Q: What does PBEsol, for the best-conducting or the mean polarisation give for AgTeSe (P-3m1) (wavelength: 633, thickness: 10)?
A: The energy of the first plasmon for the polarisation of highest conductivity or averaged over polarisations is 16.60 eV.

Q: What does r2SCAN give for tetragonal InRu2Sc3 (P4/mmm)?
A: The calculated density is 6.84 g/cm³, the cohesive energy of the solid is 5.16 eV per atom and the density of states at the Fermi level is 0.484 per eV per atom.

Task: estimate the PBEsol, quasi-harmonic to first order result for rhombohedral Cu3Ru2Ho5 (R-3m).
Answer: average linear thermal expansion coefficient at 300 K (PBEsol) 10.8 ppm/°C, PBEsol mean coefficient of linear thermal expansion (CLTE) between 300 and 1000 K 11.1 ppm/°C, GGA-PBEsol mean Grüneisen coefficient at 300 K 1.51 and (∂P/∂T)_V at 300 K from PBEsol 3.25 MPa/K

Task: estimate the r2SCAN result for tetragonal AuRb (P42/mmc).
Answer: mean atomic volume 39 Å³ per atom
In the lab, AuRb (Pm-3m) shows a volume of 34.41 Å³/atom (293 K, diffraction).